Computed values

With PBEsol, we obtain for tetragonal MgCu$_{2}$SnTe$_{4}$ (magnesium copper tin telluride) [I$\bar{4}$2m] a shear modulus (Hill average) of 17.87 GPa, a Young's modulus (Hill average) of 47.80 GPa, an elastic constant C11 of 63.09 GPa, an elastic constant C12 of 42.18 GPa, an elastic constant C13 of 41.34 GPa and an elastic constant C33 of 65.89 GPa.
Calculations on tetragonal ordered In$_{0.75}$Ga$_{0.25}$P [P$\bar{4}$m2] (keeping the In$_{3}$GaAs$_{4}$ lattice) with HISS yield a theoretical band gap of 1.21 eV. In the lab, In0.75Ga0.25P (P63mc) shows a band gap of 1.6 eV (nanostructure, 10 K, photoluminescence assigned to band-to-band emission).
With optB88-vdW, we obtain for BaPtSi3 [I4mm] (remark: without LO-TO splitting) a highest zone-center phonon of 316 cm⁻¹.
With SevenNet-0 (machine-learned potential), we obtain for tetragonal intermetallic CaIr$_{2}$Al$_{3}$ [P4/mmm] (remark: doubtful: it relaxed to a cell whose proportions differ from the given one's by over 8%) a lowest optical phonon at the zone centre (negative if imaginary) of 55.50 cm⁻¹.
With HSE06, we obtain for cubic intermetallic PdIn [Pm$\bar{3}$m] (uniaxially strained by -0.8% along [110]) a density of states within about 0.2 eV of the Fermi level of 0.263 states/eV per atom, a mean Fermi velocity of 13.04 10⁵ m/s, an energy relative to the unstrained cell of 0.622 meV/atom and a uniaxial stress, positive in tension of -1.203 GPa.
With r2SCAN, we obtain for cubic intermetallic ScTiMn$_{4}$ [F$\bar{4}$3m] ((111) biaxial strain, ε = -2%) (remark: doubtful) a magnetic moment of 0.58 μB per atom.
With optB86b-vdW, we obtain for cubic intermetallic V$_{3}$W$_{5}$ [Im$\bar{3}$m] a volume of 14.8 Å³ per atom.
With r2SCAN, we obtain for tetragonal intermetallic TaAuNi$_{2}$ [I4/mmm] a density of 14.99 g/cm³, a mean distance to the nearest neighbour of 2.645 Å, a lattice constant a of 3.947 Å, a lattice constant c of 7.043 Å and a mean distance from the Au site to its 12 nearest neighbours of 2.694 Å.
Calculations on tetragonal intermetallic SrLaPd$_{2}$ [P4/mmm] with r²SCAN+SOC (remark: doubtful) yield a mean Fermi velocity of 5.135 10⁵ m/s.
With LDA, we obtain for trigonal CsHgInCl$_{6}$ (cesium mercury indium chloride) [P312] (remark: doubtful: it includes the strain energy of another functional's geometry) a formation energy of -1.32 eV per atom.
Calculations on In2BPSb2 [I-4m2] with LDA (remark: doubtful: it includes the strain energy of another functional's geometry) yield a formation energy of 0.20 eV per atom.
Calculations on tetragonal Sr$_{2}$Ga$_{3}$Al$_{4}$Si (strontium gallium aluminum silicide) [P$\bar{4}$m2] with PBEsol yield a phonon-limited resistivity at 300 K of 23.0 μΩ cm.